Cd6SSe5 (#8), neutral Va_Se defect (site 5 of 5), 24-atom supercell, referenced to the pure elements; GGA-PBEsol (remark: doubtful: it relaxed to a cell whose proportions differ from the given one's by over 8%); E_form: 2.62 eV
HfTiO4(010) slab (#11), d_slab = 5.8 Å; r²SCAN (remark: doubtful: it includes the strain energy of another functional's geometry); γ_surf: 0.47 J/m²
Mg17Tl6Al6 (C2), neutral Tl vacancy (next to 1 Al, 9 Mg and 2 Tl), 29-atom cell; vdW-DF; DOS within ~0.4 eV of E_F: 0.364 states/eV per atom
Cs2SiCl6 (#225); r2SCAN+rVV10 (remark: doubtful); hole conductivity effective mass (directional harmonic mean): 2.310 m_0
Cs2LiCl3(110) slab (#63), d_slab = 4.2 Å; GGA-PBE; CBM depth below vacuum: 1.41 eV
Cs2RbI3(110) slab (#139), d_slab = 11.3 Å; HSE06@PBE; calculated E_g^dir: 4.836 eV
ZrTiO4(100) slab (#51), d_slab = 5.8 Å; r²SCAN; γ_surf: 0.92 J/m²
LaMn2Ge2 (I4/mmm); DFT-LDA; DOS within ~0.2 eV of E_F: 0.702 states/eV per atom; spin polarisation of the electronic states near the Fermi level: -22.55 %; maximum atom-resolved spin moment: 1.975 μB; vs experimental value: ordered moment = 3.13 μB (ThCr2Si2-type tetragonal, for Mn, 28 K, powder neutron diffraction)
CoNiF4(010) slab (#65), d_slab = 6.7 Å; GGA-PBE; CBM depth below vacuum: 5.96 eV
orthorhombic-I HfO2(001) slab (#61), d_slab = 5.0 Å; GGA-PBEsol; mean nearest-neighbor separation: 1.993 Å; distance between the top and bottom atomic planes of the slab: 4.186 Å; minimum atomic pair distance r_min: 1.934 Å
Hf3ZrN4 (#221), C_N defect (next to 4 Hf and 2 Zr), 1-in-16 replacement; GGA-PBEsol (remark: doubtful); substitution energy: 1.54 eV
Cd2HgSTe2 (Imm2), (010) surface, 8.9 Å film; r2SCAN+rVV10 (remark: doubtful: it includes the strain energy of another functional's geometry); γ_surf: 0.34 J/m²
MgZnI4 (#10), free-standing 2D crystal, number of layers: 2; PBE+D3(BJ); CBM depth below vacuum: 4.17 eV
Na2TaNbO6 (#146), neutral Va_Na defect (site 2 of 2), calculated in a cell of 40 atoms; GGA-PBE; mean outward relaxation of the nearest neighbours around the defect: 0.089 Å; maximum change in position of a host atom: 0.117 Å
AuTl2 (I4/mcm); SevenNet-0 (machine-learned potential); formation enthalpy: -0.04 eV atom⁻¹
HfZrO4(001) slab (#14), d_slab = 10.8 Å; HSE06@PBE; calculated E_g^dir: 5.314 eV
AlBN2 (#8); GGA-PBEsol; relative permittivity ε_r (electronic contribution, averaged over directions): 4.788; long-wavelength refractive index n_∞ averaged over polarisation directions: 2.188
anti-NiAs-type NbN, neutral Va_N defect, nitrogen-rich, 36 atoms/cell; SCAN (remark: doubtful: it includes the strain energy of another functional's geometry); E_form: 2.89 eV
face-centered cubic Ti(110) slab, d_slab = 12.9 Å; GGA-PBEsol; DOS within ~0.2 eV of E_F: 1.623 states/eV per atom
PdNb2S3Se3 (Cm), sheet, 2 layers; r2SCAN+D3(BJ); DOS within ~0.2 eV of E_F: 0.153 states/eV per atom
TaW2MoN4 (P-3m1), V substituting for Ta, 1 in 4; GGA-PBEsol; DOS within ~0.4 eV of E_F: 0.434 states/eV per atom
VTaSe4 (#187), Sb_Se defect (next to 3 V), 6.25% Sb doping, -0.8% biaxial strain in the (0001) plane; DFT-LDA; DOS within ~0.4 eV of E_F: 0.701 states/eV per atom; spin polarisation of the electronic states near the Fermi level: -5.77 %; total spin magnetic moment of the cell: 2.548 μB; maximum atom-resolved spin moment: 0.555 μB
TaNb (#221); r²SCAN; incompressibility: 192 GPa
Sb4S5Se (Cm), sheet, 1 layer; PBE+D3(BJ) (remark: doubtful); CBM depth below vacuum: 4.86 eV